When Nb_W (site 2 of 2) in MoWN2 (P3m1) (1-in-8 replacement) is calculated with DFT-LDA, the N(E) within ~0.4 eV of E_F is 0.408 states/eV per atom.
When Sn4Bi2Se7 (C2/m) is calculated with LDA (VWN) (remark: doubtful: the average over energy may be far from the value at the Fermi level itself, and can even change the other way), the N(E) within ~0.4 eV of E_F is 0.165 states/eV per atom.
When Ba_La (next to 16 Al) in Al7CuLa2 (P4mm) (dopant: Ba, 25%) is calculated with DFT-LDA, the N(E) within ~0.4 eV of E_F is 0.343 states/eV per atom.
When WSiC2 (P63mc) is calculated with LAK, the N(E) within ~0.4 eV of E_F is 0.355 states/eV per atom.
When Zr2SSeTe2 (P3m1) is calculated with PBE+D3(BJ), the N(E) within ~0.4 eV of E_F is 0.433 states/eV per atom.
When H_i^{×} in bilayer iridate Ir2Sr3O7 (Ccce) (48 atoms/cell) is calculated with DFT (PBEsol), the N(E) within ~0.4 eV of E_F is 0.444 states/eV per atom.
When C substituting for N in HfTiBN (R3m) (14.3% C) is calculated with MS2, the N(E) within ~0.4 eV of E_F is 0.232 states/eV per atom.
When V_C^{×} in Nb3CN2 (P-6m2) (24 atoms/cell) is calculated with r2SCAN meta-GGA, the N(E) within ~0.4 eV of E_F is 0.298 states/eV per atom.
Experiment gives Ni4FeLa (alloy, P6/mmm) an ordered moment of 2.11 μB (for Fe, 20 K, neutron powder diffraction). We ran DFT-LDA on Ni4FeLa (P-6m2) and found that its N(E) within ~0.4 eV of E_F is 1.054 states/eV per atom, its spin polarization near the Fermi level is -50.48 % and its largest local magnetic moment (spin contribution) is 2.655 Bohr magnetons.
We ran vdW-DF-cx on MoNbS4 (Cm) (remark: doubtful) and found that its N(E) within ~0.4 eV of E_F is 0.439 states/eV per atom.
We ran r2SCAN+D4 on monoclinic BiBaO3 (C2/m) and found that its N(E) within ~0.4 eV of E_F is 0.034 states/eV per atom.
We ran LAK on B_C (site 2 of 2) in Ta2HfC3 (Immm) (dopant: B, 16.7%) and found that its N(E) within ~0.4 eV of E_F is 0.243 states/eV per atom.